How well do first-principles methods describe Sr2Cu(BO3)2 (P21/c)?

### Volume
| source | value | notes |
|---|---|---|
| r²SCAN+U | 12.35 Å³/atom | calculated |
| DFT-r2SCAN | 12.34 Å³/atom | calculated |
| expt. | 12.26 Å³/atom | diffraction |